Computed values

Fe3GaSi2 (space group P6/mmm, hexagonal), +1.6% equibiaxial strain in (0001) / AM05 / computed band gap: 0.00 eV
K3RbGe2As4 (space group Cm), +2% uniaxial strain along [100] / MACE-MPA-0+D3(BJ) (machine-learned potential) / energy relative to the unstrained cell: 1.214 meV/atom / uniaxial stress, positive in tension: 0.635 GPa
Y2In2GaN5 (space group R-3m) / HSE / volume: 12.6 Å³/atom
Pt4Ag (space group R-3m, rhombohedral) / EAM (force field) (remark: without LO-TO splitting) / highest zone-center phonon frequency: 166 cm-1
CaNi4O8 (space group R-3m, rhombohedral), [0001] axis strained uniaxially by -1.5% / PBEsol+DMFT / largest lasting moment of a d shell in the paramagnet: 1.768 μB / largest instantaneous moment of a d shell: 1.836 μB
NiAs-type ScTe (space group P63/mmc), -1% uniaxial strain along [1-100] / r²SCAN / lowest optical phonon at the zone centre (negative if imaginary): 119.3 cm⁻¹
SrCa2N2 (space group P-3m1, trigonal) / EV93 / mean electronic relative permittivity: 6.008 / long-wavelength refractive index (mean over directions): 2.451
MgAu2SiSe4 (space group Pmn21, orthorhombic) / HSE / mean electron effective mass: 0.35 m_e
GaAlSb2 (space group R3m) / PET-OMAD-S (machine-learned potential) / transverse speed of sound in a polycrystal: 2.379 km/s / elastic Debye temperature: 256.7 K
Cd5S3Te2 (space group R3m, rhombohedral) / GGA-PBEsol (remark: without LO-TO splitting) / highest zone-center phonon frequency: 285 cm-1
SrMn2Sb2 (space group P-3m1, trigonal), +1% equibiaxial strain in (0001) / PBEsol+DMFT (remark: not the ground state) / largest lasting moment of a d shell in the paramagnet: 3.719 μB / largest instantaneous moment of a d shell: 3.834 μB
TiTaNi2Si2 (space group Amm2, orthorhombic) / r²SCAN / density of states within about 0.2 eV of the Fermi level: 0.557 states/eV per atom
BaLaAl2Ge2 (space group P-3m1, trigonal) / r²SCAN / resistivity times mean free path, ρλ (along c): 43.50 10⁻¹⁶ Ω m²
TaNiCuZn (space group F-43m) / r²SCAN / volume: 13.1 Å³/atom
TaNb5As2P4 (space group Imm2), -2% biaxial strain in the (001) plane / PET-OMAD-S (machine-learned potential) / energy relative to the unstrained cell: 12.52 meV/atom / mean in-plane stress, positive in tension: -6.279 GPa
PtTe (space group R-3m, rhombohedral), +0.8% equibiaxial strain in (0001) / LDA (VWN) / computed band gap: 0.00 eV; vs measured: unstrained PtTe (R-3m): band gap = 0 eV (a metal, no gap)
In3GaN2As2 (space group Cm, monoclinic), -0.5% equibiaxial strain in (010) / r²SCAN / longest distance from N to its first shell of neighbours: 2.262 Å / strain normal to the (010) plane: 0.348 %
Ba4RhAsBrCl (space group P2/m, monoclinic), under uniaxial strain of +2% in the [010] direction, other dimensions fixed / r²SCAN (remark: without LO-TO splitting) / highest zone-center phonon frequency: 148 cm-1
TiVSn2O8 (space group Immm, orthorhombic) / HSE / net magnetic moment: 0.08 μB/atom
Zr4N3O (space group Cmmm) / TM / computed band gap: 0.00 eV
Mn2InSbO6 (space group R3, rhombohedral), with the lattice vectors of Mg2InSbO6 / r²SCAN / largest spin moment on one atom: 4.278 μB; vs measured: unstrained Mn2InSbO6 (alloy, R3): ordered moment = 3.2 μB (for Mn, 2 K, neutron powder diffraction)
CuSnBi (space group F-43m, cubic) / GAM (remark: without LO-TO splitting) / highest zone-center phonon frequency: 117 cm-1
InAl4PAs4 (space group R3m, rhombohedral) / GGA-PBEsol / bulk modulus: 71 GPa
Ba2Ag6SnPb (space group Amm2) / optB86b-vdW (remark: doubtful: it includes the strain energy of another functional's geometry) / formation energy: -0.24 eV/atom